First-principles data

PBEsol+DMFT run on YRu2Ge2 [I4/mmm] finished: largest lasting moment of a d shell in the paramagnet = 0.064 μB, largest instantaneous moment of a d shell = 1.453 μB, mass enhancement of the quasiparticles = 1.094
GGA-PBEsol run on Sn8Ge2S9Se [P1], neutral S antisite on the Sn site (SSn) (site 5 of 8), 40 atoms per supercell, pure elements as reference finished: formation energy = 1.8 eV
GGA-PBEsol run on Ge4C [R-3m], As substituting for Ge (site 3 of 4), 1 in 24 finished: density of states within about 0.4 eV of the Fermi level = 0.161 states/eV per atom
HSE06 run on WRh3 [Pm-3m], (111) slab, thickness t = 11.0 Å finished: density of states within about 0.2 eV of the Fermi level = 0.509 states/eV per atom
PET-MAD-S 1.6 (machine-learned potential) run on cubic barium fluoride [Fm-3m] finished: volume = 20 Å³/atom; vs experiment: volume = 19.86 Å³/atom (diffraction)
GGA-PBEsol run on TiRu4Al3 [I4/mmm] finished: density of states within about 0.4 eV of the Fermi level = 0.678 states/eV per atom
HSE06 run on Ba3RhC3N3 [P6_3/m], Al on the C site (AlC), site fraction 1/12 finished: calculated gap between filled and empty levels = 0.000 eV, largest spin moment on one atom = 0.043 μB
GGA-PBEsol run on In6NP3As2 [Cm] finished: formation energy = -0.1 eV/atom
HSE12+SOC run on CsTe2O6 [Fd-3m] finished: density of states within about 0.4 eV of the Fermi level = 0.041 states/eV per atom
TASK run on In2GaP2As [Cm], Pb on the In site (PbIn) (next to 1 As and 3 P), site fraction 1/12 (remark: doubtful) finished: net spin moment of the cell = 0.248 μB, largest spin moment on one atom = 0.030 μB
rMS-RPBEl run on HfPt6Ag [P4/mmm], neutral Ag antisite on the Pt site (AgPt) (next to 2 Ag, 2 Hf and 8 Pt), 32 atoms per supercell, pure elements as reference (remark: doubtful: it includes the strain energy of another functional's geometry) finished: formation energy = 0.6 eV
r2SCAN+D3(BJ) run on hexagonal vanadium disilicide finished: formation energy = -0.5 eV/atom; vs experiment: formation enthalpy = -112 kJ/mol (give or take 0.021, by high-temperature calorimetry)
rigid-ion Morse (force field) run on BaCoO2 [P3_121], (10-10) slab, thickness t = 16.4 Å finished: surface energy = 1.1 J/m2
r2SCAN+D4 run on MgZn6Se5Te2 [R3m], neutral missing Zn atom (VZn) (site 2 of 6), periodic cell with 42 atoms (remark: doubtful) finished: net spin moment of the cell = 0.222 μB, largest spin moment on one atom = 0.042 μB
HSE06 run on Ti3Nb2Al2C3 [R3m], neutral missing C atom (VC) (site 1 of 3), 40 atoms per supercell, pure elements as reference (remark: doubtful: it includes the strain energy of another functional's geometry) finished: formation energy = 2.6 eV
r2SCAN+SOC run on WMoC [P-3m1] finished: density of states within about 0.2 eV of the Fermi level = 0.464 states/eV per atom
PET-OMat-S (machine-learned potential) run on HfZr2TiN4 [I-4m2], neutral missing N atom (VN) (next to 1 Hf, 2 Ti and 3 Zr), 32 atoms per supercell, pure elements as reference finished: formation energy = 3.0 eV
r²SCAN run on Sn3Sb4 [P-43m], neutral missing Sn atom (VSn), periodic cell with 28 atoms (remark: doubtful: the moment doesn't fit the electron count, so bands are partly filled on this k-mesh) finished: net spin moment of the cell = 0.742 μB, largest spin moment on one atom = 0.051 μB
PBEsol+DMFT run on CoGaGe [P4/nmm] finished: largest lasting moment of a d shell in the paramagnet = 0.305 μB, largest instantaneous moment of a d shell = 1.383 μB, mass enhancement of the quasiparticles = 1.518
LDA run on Mg3Ga2Al [Ibam], (010) surface, 7.1 Å film (remark: doubtful: it includes the strain energy of another functional's geometry) finished: surface energy = 0.8 J/m2
MACE-MPA-0 (machine-learned potential) run on CrAl5 [C2/c], Mn on the Cr site (MnCr), site fraction 1/6 finished: substitution energy = -0.4 eV
WC run on La6Ge2Te3S [P-1], neutral La vacancy (next to 3 Ge and 3 Te), 36-atom cell finished: density of states within about 0.4 eV of the Fermi level = 0.398 states/eV per atom
HSE06 run on Ca2FeN2 [C2/m], (001) surface, 16.9 Å film (remark: not the ground state) finished: largest spin moment on one atom = 2.693 μB
HSE06 run on B8As3P5 [Cm] finished: volume = 12 Å³/atom
PET-MAD-S 1.6 (machine-learned potential) run on Ba3In2Ge2 [Immm] finished: volume = 34 Å³/atom
r²SCAN run on Li2SnS2Se [Cmc2_1] finished: hole mass (harmonic mean over directions) = 0.775 m_e
r²SCAN run on Ti3MoC4 [R-3m], neutral missing C atom (VC) (next to 6 Ti), periodic cell with 32 atoms finished: mean outward shift of the defect site's first shell of neighbours = 0.082 Å, largest shift of a host atom = 0.099 Å
r²SCAN run on Ru4Al3B2 [P4/mmm], neutral missing Al atom (VAl) (next to 4 Al, 2 B and 8 Ru), periodic cell with 36 atoms finished: density of states within about 0.4 eV of the Fermi level = 0.376 states/eV per atom
r²SCAN run on Fe4PdNi7 [P-1] finished: volume = 11 Å³/atom
HSE06 run on ilmenite-type zinc metastannate [R-3], Cr on the Sn site (CrSn), site fraction 1/8 finished: substitution energy = -0.4 eV
HISS run on D019 MoCo3 [P63/mmc] finished: density of states within about 0.4 eV of the Fermi level = 0.468 states/eV per atom, spin polarisation near the Fermi level = 7.42 %, largest spin moment on one atom = 1.941 μB
r²SCAN run on Hf5TiN6 [R32], Na on the Hf site (NaHf) (site 1 of 2), site fraction 1/20 finished: substitution energy = 2.6 eV